Calculated properties

formula & symmetry & system & functional & remark & V/N [Å^3/atom] & experimental value \\
\hline
orthorhombic Ba2LaCo3O7 & Pmmm & - & vdW-DF2 & - & 14.9 & - \\
cubic AuMn & Pm-3m & - & GGA-PBEsol & not the ground state & 15.7 & - \\
rhombohedral Li2PNbS6 & R3 & - & PBE+D3(BJ) & - & 19.5 & - \\
monoclinic RuIr2Co & C2/m & -0.8% biaxial strain in the (001) plane & GGA-PBE & - & 13.4 & - \\
monoclinic Ti4Si3Ge & P2/m & - & GGA-PBEsol & - & 14.6 & - \\
orthorhombic Fe5Co3Ni2 & Cmmm & - & EAM (force field) & - & 11.4 & - \\
VW2NbC4 & Pmm2 & at 5 GPa & GGA-PBEsol & - & 10.1 & - \\
trigonal TaWSe2Te2 & P3m1 & - & PBE+D3(BJ) & - & 22.5 & - \\
hexagonal CaY6Ag & P-6m2 & - & PBE+SOC & - & 31.0 & - \\
Li2W2O7 & P-1 & -1% biaxial strain in the (001) plane & PET-OMat-S (machine-learned potential) & - & 12.9 & unstrained Li2W2O7 (P-1): volume = 12.26 Å³/atom (diffraction) \\
tetragonal BaFe2S4 & I4/m & - & MACE-MPA-0 (machine-learned potential) & - & 20.7 & - \\
tetragonal BaSr2Nb3O9 & P4/mmm & - & PET-OMat-S (machine-learned potential) & - & 13.9 & - \\
rhombohedral Ag4AsBr & R-3m & - & GGA-PBEsol & - & 21.3 & - \\
orthorhombic CsAuO2 & Cmcm & - & GGA-PBE & - & 26.4 & - \\
B1 YSb & - & - & GGA-PBEsol & - & 28.6 & volume = 29.28 Å³/atom (diffraction) \\
GaAlBi2 & P-4m2 & +2% uniaxial strain along [001] & PET-OMat-S+D3(BJ) (machine-learned potential) & - & 32.5 & - \\
monoclinic Li4ZnGeO4 & C2/m & - & MACE-MPA-0 (machine-learned potential) & - & 10.8 & - \\
hexagonal YNbSe2Te2 & P-6m2 & at 2 GPa & rev-vdW-DF2 & - & 25.9 & - \\
trigonal Si3C2Ge & P3m1 & - & GGA-PBEsol & - & 13.0 & - \\
tetragonal ZrCu & P4/nmm & - & r²SCAN & - & 17.3 & - \\
AlN & P-6m2 & - & GGA-PBEsol & - & 9.0 & AlN (P63mc): volume = 10.43 Å³/atom (diffraction) \\
rhombohedral MoRu11 & R32 & - & GGA-PBE & - & 13.9 & - \\
In2AlN3 & Cmc21 & at 5 GPa & SevenNet-0 (machine-learned potential) & - & 13.6 & - \\
Ba3GaPO7 & P63mc & - & GGA-PBE & - & 18.6 & - \\